Calculated properties

Compound  Space group  Case  lab value  Theory  Remark  Result
cubic FeMn  Pm-3m  -  -  GGA-PBE  -  ρ_calc 8.285 g/cm3; average nearest-neighbor distance 2.434 Å; a 2.811 Å; average of the 8 shortest interatomic distances from the Fe site 2.434 Å
rhombohedral Cs2TeCl3I3  R3m  -  -  GGA-PBEsol  -  directional harmonic mean hole mass ⟨1/mh*⟩⁻¹ 1.528 m_e
cubic caesium chloride (CsCl)  Fm-3m  in the RbCl lattice  unstrained CsCl (CsCl type, Pm-3m): band gap 8.3 eV (mostly low-temperature values)  PBE+D3(BJ)  -  calculated band gap 5.11 eV
monoclinic Li2VAlO4  P2/m  -  -  SevenNet-0 (machine-learned potential)  without LO-TO splitting  maximum zone-center phonon frequency (no LO-TO splitting) 556 cm^-1
WTaIrPt  Pmm2  -  -  r²SCAN  -  a 2.791 Å; unit-cell edge length b 4.547 Å; c 4.908 Å; ρ_calc 20.05 g/cm3; average nearest-neighbor distance 2.762 Å; shortest Ta–X distance (X in the first shell) 2.765 Å
Rb4TiSe4  P-43m  -  -  GGA-PBEsol  -  ρ_calc 3.683 g/cm3; average nearest-neighbor distance 2.846 Å; a 6.827 Å; average of the 10 shortest interatomic distances from the Rb site 3.675 Å
marcasite-type RuSb2  Pnnm  -1% biaxial strain in the (001) plane  -  r²SCAN  -  distance from Ru to its farthest first-shell neighbor 2.649 Å; εzz (z normal to the (001) plane) 0.576 %
zinc-blende boron monophosphide  F-43m  +3% (001) biaxial strain, out-of-plane dimension fixed  unstrained BP (zinc blende, F-43m): highest zone-centre phonon 794 cm⁻¹ (300 K, Raman scattering)  MACE-MPA-0 (machine-learned potential)  without LO-TO splitting  maximum zone-center phonon frequency (no LO-TO splitting) 473 cm^-1
antifluorite sodium monoxide  -  uniaxially strained by +2.4% along [111]  -  r²SCAN  without LO-TO splitting  maximum zone-center phonon frequency (no LO-TO splitting) 302 cm^-1
Mg3Cu2P2S  P4/mmm  -  -  r²SCAN  -  E_f -0.65 eV/atom
AsGe2BiSe5  P3m1  -  -  rev-vdW-DF2  -  cell volume per atom 24.8 Å3/atom
tetragonal MnFeAs  P4/nmm  -  a = 3.735, c = 6.035 Å (Cu2Sb type)  GGA-PBE  -  a 3.726 Å; c 5.833 Å; ρ_calc 7.618 g/cm3; average nearest-neighbor distance 2.400 Å; shortest Mn–X distance (X in the first shell) 2.476 Å; distance from Mn to its farthest first-shell neighbor 2.673 Å
orthorhombic Ag2CuIn  Pmm2  -  -  GGA-PBE  -  cell volume per atom 17.6 Å3/atom
monoclinic GeSi3O8  P2/m  ε_biax = +2% in the (010) plane  -  GGA-PBEsol  -  calculated band gap 3.59 eV
4H-SiC  P63mc  +1.2% biaxial strain in the (0001) plane  unstrained SiC (R3m): volume 10.36 Å³/atom (diffraction)  Tersoff (force field)  -  cell volume per atom 10.6 Å3/atom
hexagonal magnesium monosulfide (MgS)  P63mc  -  -  r²SCAN  -  calculated minimum direct band gap 4.156 eV